DFT results

With r²SCAN+rVV10, we obtain for the (001) NbIBr2Cl surface (space group C2/m, no. 12) a surface energy per unit area of 0.1 J/m^2.
With r²SCAN, we obtain for c-boron phosphide an optical dielectric constant calculated with r2SCAN of 8.74. When it is measured, the electronic permittivity is 8.6 (zincblende).
With r²SCAN+U, we obtain for Zn2Ti3O8 (space group P63mc) a r2SCAN+U BTE 4ph share of heat-carrying phonon scattering at T = 300 K of 14.3 % and a relative increase in r²SCAN+U κph at T = 300 K with isotope scattering switched off of 0.88 %.
Calculations on BaGe6N8 (space group Imm2, no. 44) with r²SCAN yield a ρ of 5.48 g/cm^3, an energy relative to the most stable decomposition products of -31 meV atom⁻¹ and a cohesive energy of 4.60 eV atom⁻¹.
Calculations on stannite-type copper magnesium tin sulfide with r²SCAN yield a lattice contribution to the thermal conductivity at 300 K, maximized over direction (Boltzmann equation, r2SCAN functional) of 6.01 W/mK.
With r²SCAN+rVV10, we obtain for In2Li2GeS6 (space group Cc, no. 9) a heat of formation of -0.9 eV atom⁻¹.
Calculations on the (131) surface of Dy2Ni2Cd3 (space group Cmmm) (no spin) with r²SCAN yield a surface energy per unit area of 1.0 J/m^2.
Calculations on ZnOsSc2 (space group Fm-3m, no. 225) with r²SCAN yield a ρ of 8.35 g/cm^3, an energy relative to the most stable decomposition products of 24 meV atom⁻¹, a cohesive energy of 4.86 eV atom⁻¹ and a total DOS at the Fermi energy of 0.45 per eV per atom.
Calculations on LiSc2Os (space group Fm-3m) with r²SCAN yield a heat of formation of -0.3 eV atom⁻¹.
With r²SCAN+U, we obtain for Ti5Cr5La8Ca2O30 (space group P-1, no. 2) a ρ of 6.06 g/cm^3 and an energy relative to the most stable decomposition products of 11 meV atom⁻¹.
With r²SCAN, from the Fermi surface, we obtain for Pd2Ti3 (space group I4/mmm, no. 139) an average unscreened plasma frequency of 2.65 eV.
With HSE06, we obtain for Ruddlesden–Popper Sr3Ti2O7 (space group I4/mmm) a computed VBM–CBM gap of 3.5 eV. Experiment gives Sr3Ti2O7 (I4/mmm) a band gap of 3.44 eV (powder, 295 K, diffuse reflectance).